First-principles data

Th2N2Te (I4/mmm, tetragonal) | r2SCAN | atomic volume: 22.2 A^3/atom [experiment: volume = 21.81 Å³/atom (diffraction)]
CrTiTaO6 (P42nm, tetragonal) | r²SCAN+U | bulk modulus B: 235 GPa
Ga2TeS2 (I41md) | TASK | excess of the minimum direct energy gap over E_g (DFT, TASK functional): 0.14 eV
(011)-oriented lead tetraborate surface (Pmn21, orthorhombic) | r²SCAN+rVV10 | surface energy: 1.19 J/m²
Sr6Y2Al4O15 (C2, monoclinic) | r²SCANh | calculated energy band gap: 5.66 eV
ScZr4N4 (I4/m) | r2SCAN | ρ: 6.41 g/cc | E_compound − E_competing phases: 45 meV per atom | cohesive energy E_c: 6.89 eV atom⁻¹ | Fermi-level density of states: 0.37 per eV per atom
ordered Mg0.2Zn0.8Se (I-4, tetragonal), temperature: 600, bands: hse06, carriers: electrons, doping: 19 | strained cells' levels (r²SCAN, without spin-orbit coupling) | electron deformation potential: 5.8 eV
WSb14O24 (P1, triclinic) | r²SCANh | calculated minimum direct energy gap: 4.00 eV | calculated band gap including spin-orbit coupling: 3.89 eV | ρ: 5.31 g/cc | E_compound − E_competing phases: 74 meV per atom